Compound  Space group  System  Theory  Remark  Calculated smallest direct gap [eV]  experimental value
MgCu₂O₄  I4₁/a  at 6 GPa  PBE  doubtful  0.800  -
Cs₃BrI₂  I4/mmm  -2.25% biaxial strain in the (001) plane  r²SCAN  -  4.478  -
SnCdO₂  P4mm  on the lattice of SnZnO2  PBE+D3(BJ)  -  0.966  -
NaLiTe2  P63/mmc  -  HSE06  -  0.621  -
ordered Sn₀.₅Si₀.₅O₂  Cmmm  -1% biaxial strain in the (001) plane  HSE06@PBE  -  4.216  -
α-NaFeO2-type LiInSe2  R-3m  -  PBE  -  1.036  LiInSe2 (orthorhombic, Pna21): band gap = 2.86 eV (direct)
LaHfNO₂  Pmma  on the lattice of LaTiNO2  PBEsol  -  1.150  unstrained LaHfNO2 (Pnma): band gap = 3.35 eV
zinc-blende BP  F4̄3m  -  GFN1-xTB (tight binding)  -  3.184  BP (F-43m): smallest direct gap = 4.25 eV (film, photo- and electroreflectance)
Ga₃PAs₂  Cc  +1.5% biaxial strain in the (010) plane  PBE0@PBE  -  2.046  -
Ge₂PtS₃Se₃  -  two-dimensional (2D) nanosheet, +2% biaxial strain in its plane  HSE06@PBE  -  1.342  -
RuTe2  Pa-3  +3% biaxial strain in the (001) plane  PBE  doubtful: the gap is so narrow that the bands may be crossed or inverted  0.353  -
Al₃PAsSb  P3m1  at 6 GPa  HSE06@PBE  -  1.473  -
ZrTiSn2S8  C2/m  -1.2% biaxial strain in the (001) plane  GW (G0W0@PBE)  -  0.841  -
ordered Ga₀.₂₅Sc₀.₇₅N  P6̄m2  -  HSE06  -  2.302  -
beta-Mg₃As₂  -  -  LDA  -  0.941  Mg3As2 (cubic, Ia-3): band gap = 2.6 eV
ordered Mg₀.₇₅Zn₀.₂₅O  Cmmm  +0.5% uniaxial strain along [100]  PBE  -  3.169  -